Computed values

In the lab, GaTe (C2/m) shows a volume of 29.94 Å³/atom (diffraction). rhombohedral GaTe [R-3m, #166] was studied in r²SCAN+D3(BJ), where its cell volume per atom equals 30.4 A^3/atom.